DFT results

DFT-HSE06 predicts that LaScN2 [P63/mmc] has a calculated min. direct gap of 1.83 eV, a ρ_calc of 6.19 g/cm³ and an E_compound − E_competing phases of 154 meV/atom.
DFT-HSE06 predicts that trigonal Y2RbAsS2 [P-3m1, no. 164] has a calculated min. direct gap of 2.33 eV.
DFT-HSE06 gives orthorhombic SnPtBa3 [Pnma, no. 62] a calculated min. direct gap of 0.29 eV.
DFT-HSE06 predicts that YScO3 [R-3] has a calculated min. direct gap of 6.34 eV.
r²SCAN+U gives FeNbO4 [C2/m] a calculated min. direct gap of 2.79 eV. In experiments on FeNbO4 (alloy, Pbcn), the band gap is 2.08 eV (photoelectrochemical spectral response).
DFT-r2SCAN predicts that hexagonal Gd4KO2N3 [P6_3/mmc, no. 194] has a calculated min. direct gap of 0.96 eV.
DFT-HSE06 predicts that triclinic Ba2TeCl3 [P1, no. 1] has a calculated min. direct gap of 2.50 eV.
DFT-HSE06 predicts that orthorhombic CdNaSb [Pnma, no. 62] has a calculated min. direct gap of 0.62 eV.
DFT-HSE06 predicts that triclinic CoLiO2 [P-1, no. 2] has a calculated min. direct gap of 1.85 eV.
HSEsol gives trigonal AlSiCN [P3m1, no. 156] a calculated min. direct gap of 4.31 eV and a ρ_calc of 3.29 g/cm³.
DFT-HSE06 predicts that CdSiP2 [I-42d] has a calculated min. direct gap of 2.01 eV. When it is measured, the smallest direct gap is 2.75 eV (chalcopyrite, 300 K, electroreflectance).
r²SCAN+rVV10 predicts that orthorhombic TiOBr [Pmmn, no. 59] has a calculated min. direct gap of 0.34 eV. In experiments on it, the band gap is 2.0 eV (single crystal, transmittance edge).
DFT-HSE06 predicts that tetragonal CrNaSe [P4/nmm, no. 129] has a calculated min. direct gap of 0.25 eV.
DFT-HSE06 predicts that InAlP2 [P-4m2] has a calculated min. direct gap of 2.49 eV. As measured, In0.5Al0.5P (zincblende random alloy, F-43m) has a smallest direct gap of 2.6 eV (film, low-temperature optical absorption).
r²SCAN+U predicts that rhombohedral MnLa2SiO6 [R-3, no. 148] has a calculated min. direct gap of 3.17 eV.
r²SCAN+U gives orthorhombic FeMnO2 [Fdd2, no. 43] a calculated min. direct gap of 0.70 eV.